When C15 ZrV2 in Fd-3m is calculated with PBE, the density of states within about 0.2 eV of the Fermi level is 1.854 states/eV per atom.

We ran PBE on Co₂AlCu in P6̄m2 and found that its density of states within about 0.2 eV of the Fermi level is 1.089 states/eV per atom, its mean Fermi velocity is 2.070 10⁵ m/s, its spin polarisation near the Fermi level is -48.27 %, its largest spin moment on one atom is 1.130 μB, its Drude plasma energy (mean over directions) is 4.413 eV and its Drude plasma energy (in the basal plane) is 4.374 eV.

We ran LAK on NiPbS₂ in P3̄m1 and found that its density of states within about 0.2 eV of the Fermi level is 0.603 states/eV per atom and its mean Fermi velocity is 4.105 10⁵ m/s.

When fcc Co is calculated with RPBE, the density of states within about 0.2 eV of the Fermi level is 1.190 states/eV per atom, the mean Fermi velocity is 3.701 10⁵ m/s, the spin polarisation near the Fermi level is -74.53 %, the shear modulus (Hill average) is 93.28 GPa, the Young's modulus (Hill average) is 240.7 GPa and the elastic constant C11 is 265.2 GPa. Experiment gives it a Young's modulus of 199.7 GPa (β (fcc), 298 K) and a C11 of 225 GPa (298 K). Experiment gives Co (P63/mmc) a shear modulus of 74.82 GPa (polycrystal, 298 K).